Calculated properties

EuReBC (Pmmn) by PBE+U -> volume 14.4 Å³ per atom
Si by LDA -> volume 19.6 Å³ per atom [expt.: volume 20.02 Å³/atom (298 K, diffraction)]
manganese rhodium palladium phosphide (MnRh3Pd3P4) (Amm2) by PBE -> volume 14.3 Å³ per atom
ordered Ge0.2Sn0.8S0.4Te0.6 (I4mm), pressure: 1.5 GPa by r2SCAN -> volume 28.0 Å³ per atom
In4Se3S (P3m1), +1% uniaxial strain along [1-100] by PBE+D3(BJ) -> volume 28.4 Å³ per atom
tantalum molybdenum ruthenium silicide (Ta2MoRu3Si3) (Amm2) by PBEsol -> volume 14.2 Å³ per atom
Ca2AsF (P-3m1) by PBE+D3(BJ) -> volume 23.4 Å³ per atom
In2NAs (P3m1), -0.5% isotropic strain within the (0001) plane by MACE-MPA-0 (machine-learned potential) -> volume 21.8 Å³ per atom
yttrium scandium nitride (YScN2) (R-3m) by PBE -> volume 13.1 Å³ per atom
Fe (I4/mmm) by PBEsol -> volume 10.3 Å³ per atom [expt.: Fe (Im-3m): volume 11.76 Å³/atom (298 K, diffraction)]
Ga2Al2GeO8 (Cm), +1.6% isotropic strain within the (001) plane by PBE -> volume 11.0 Å³ per atom
In2AlAsSb2 (P3m1), at 6 GPa by PBE -> volume 29.0 Å³ per atom
cesium tin fluoride (CsSnF3) (Pm-3m) by PET-MAD-S 1.6 (machine-learned potential) -> volume 21.1 Å³ per atom [expt.: CsSnF3 (P21/c): volume 22.72 Å³/atom (296 K, diffraction)]
iridium germanide (IrGe) (Pnma), -1% isotropic strain within the (001) plane by r2SCAN -> volume 15.6 Å³ per atom [expt.: unstrained IrGe (Pnma): volume 15.37 Å³/atom (diffraction)]
hafnium nickel silicide (HfNi2Si2) (I4/mmm) by PET-OMat-S (machine-learned potential) -> volume 13.5 Å³ per atom
intermetallic Li4Mg (C2/m), +3% isotropic strain within the (001) plane by MACE-MPA-0 (machine-learned potential) -> volume 21.4 Å³ per atom
h-BN-type MgO by MACE-MPA-0 (machine-learned potential) -> volume 11.2 Å³ per atom [expt.: MgO (Fm-3m): volume 9.34 Å³/atom (diffraction)]
cesium lithium gallium iodide (Cs2LiGaI6) (P4/mmm) by PBEsol -> volume 38.3 Å³ per atom
SnGe (P63mc) by PBE -> volume 29.8 Å³ per atom
ordered Al0.75Ga0.25As (P-43m), -1.5% isotropic strain within the (111) plane by revPBE+D3(BJ) -> volume 21.8 Å³ per atom
copper indium sulfide (CuInS2) (C2/m) by PET-MAD-S 1.6 (machine-learned potential) -> volume 17.7 Å³ per atom [expt.: CuInS2 (I-42d): volume 21.22 Å³/atom (diffraction)]
strontium mercury gallium oxide (Sr2HgGa2O6) (R-3m) by PBEsol -> volume 16.3 Å³ per atom
PrV2CSb (Cmcm) by PBE -> volume 18.1 Å³ per atom
ordered AlP0.2As0.8 (R3m) by revTPSS -> volume 22.5 Å³ per atom